First-principles data

Sr4SnP [No. 123] was studied in HSE12+SOC, where its near-Fermi-level density of states (DOS, window half-width ≈ 0.2 eV) equals 0.353 states/eV per atom.
Within MS2, MgZnSe2 [No. 122] is found to have an electron effective mass of 0.18 mₑ.
Within r2SCAN, CrGaV2O8 [No. 12] (remark: doubtful) is found to have a hole eff. mass (directional harmonic avg.) of 3.873 mₑ.
Ra2LaFeO6 [No. 225] was studied in r2SCAN (remark: not the ground state), where its net magnetic moment μ equals 0.30 μB per atom.
Within PBEsol, Ru2IrAg [Pmmm] (remark: without LO-TO splitting) is found to have a highest phonon wavenumber at q = 0 (without LO–TO splitting) of 216 cm⁻¹.
HfSSe [No. 156] (at a pressure of 6 GPa) was studied in r2SCAN+D3(BJ), where its volumetric strain equals -11.31 %.
MgCd3S3Se [No. 156] (at a pressure of 3 GPa) was studied in HSE06, where its computed minimum direct band gap equals 2.104 eV.
Ba2SiGeO6 [No. 225] was studied in MS0, where its V/N equals 11.5 Å³ per atom.
Mg2InSc3Cu6 [No. 71] was studied in optB88-vdW, where its near-Fermi-level density of states (DOS, window half-width ≈ 0.4 eV) equals 0.578 states/eV per atom.
CaTe [No. 194] was studied in HSE06, where its lowest optical phonon frequency at Γ (imaginary shown as negative) equals 83.79 cm⁻¹.
Within MGGAC, orthorhombic CuGeO3 (ε_biax = -1% in the (001) plane) (remark: not the ground state) is found to have a max. atomic spin moment ms of 0.734 Bohr magnetons.
stannite-type Ag2ZnSnS4 (ε_biax = +1% in the (110) plane) was studied in GLLB-SC, where its computed band gap equals 1.25 eV.
CrB-type NbB (ε_biax = +4.5% in the (010) plane) was studied in OFR2, where its V/N equals 12.1 Å³ per atom. When unstrained NbB (Cmcm) is measured, the volume is 11.39 Å³/atom (diffraction).
Within r2SCAN, SrCaSn2Te3S [No. 6] is found to have a V/N of 32.9 Å³ per atom.
Within rVV10, SnSi5P6 [No. 8] is found to have a formation energy from the elements of -0.09 eV atom⁻¹.
BaSnTe2 [No. 166] (in the SrSnTe2 lattice) was studied in LDA, where its computed band gap equals 1.22 eV.